Q: What does HSE12s give for anti-ThCr2Si2-type Gd2BiO2 (-2% (001) biaxial strain)?
A: The cell volume per atom is 20.3 Å^3/atom.

Task: estimate the PET-MAD-S 1.6 (machine-learned potential) result for hexagonal Ti3Sn (+1.5% [0001] uniaxial strain).
Answer: strain energy per atom 1.980 meV/atom and σ (uniaxial, tension positive) 2.373 GPa

Q: What does SevenNet-0 (machine-learned potential) give for VMnFeGa [P-43m]?
A: The bulk modulus B is 184 GPa.

Task: estimate the GGA-PBEsol result for gold tin antimonide (Au4Sn3Sb) [I4/mmm].
Answer: cell volume per atom 22.5 Å^3/atom

Q: What does PET-OMat-S (machine-learned potential) give for copper aluminum telluride (CuAlTe2) [I-42d]?
A: The cell volume per atom is 28.0 Å^3/atom.

In the lab, unstrained La2O3 (Ia-3) shows a volume of 18.62 Å³/atom (diffraction).
Q: What does LAK give for hexagonal La2O3 (-1% [11-20] uniaxial strain)?
A: The cell volume per atom is 17.0 Å^3/atom.

Measurements on GeS (phase not stated) at ambient pressure find a band gap of 1.65 eV (direct).
Task: estimate the vdW-DF-cx result for GeS [Imma] (at a pressure of 3 GPa).
Answer: calculated Eg 0.00 eV

Q: What does GGA-PBEsol give for the Fe-Co-Rh compound FeCo2Rh [Pmm2] (remark: not the ground state)?
A: The softest optical mode frequency at q = 0 (negative if unstable) is 133.5 1/cm.

Task: estimate the GGA-PBEsol result for the Fe-Co-Ga compound Fe5CoGa2 [Pbam] (-1% [100] uniaxial strain).
Answer: lattice parameter a 5.043 Å, b-axis length 10.15 Å, lattice constant c 3.611 Å, crystal density 8.583 g/cm^3, mean nearest-neighbour distance 2.506 Å and smallest first-neighbour distance of iron 2.511 Å

Task: estimate the r²SCAN result for the Ba-Ca-Rh-In compound BaCaRh4In2 [P2/m].
Answer: formation energy -0.38 eV per atom

Q: What does B3PW91 give for Hf4ZrS10 [C2/m]?
A: The calculated Eg is 2.15 eV.

Q: What does SevenNet-0 (machine-learned potential) give for BaRuSbO6 [P312] (remark: without LO-TO splitting)?
A: The highest Γ-point phonon frequency is 587 1/cm.

Q: What does LAK give for A15 Nb3In?
A: The DOS within ~0.2 eV of EF is 1.439 states/eV per atom.

Task: estimate the MACE-MPA-0 (machine-learned potential) result for the Ta-Co-Al compound TaCo4Al5 [P4/mmm] (+0.5% (001) biaxial strain).
Answer: strain energy per atom 0.565 meV/atom and average in-plane stress (tensile positive) 1.437 GPa

Task: estimate the TM result for the Mn-Fe-Co-Pt compound MnFeCoPt [I-4m2] (with the lattice vectors of MnFeCoNi).
Answer: DOS within ~0.2 eV of EF 0.958 states/eV per atom, mean carrier speed at the Fermi energy 3.235 10⁵ m/s, spin polarization near EF 29.78 % and maximum local spin moment 1.947 μ_B

Q: What does GGA-PBEsol give for Hf2AlC MAX phase?
A: The cell volume per atom is 16.3 Å^3/atom.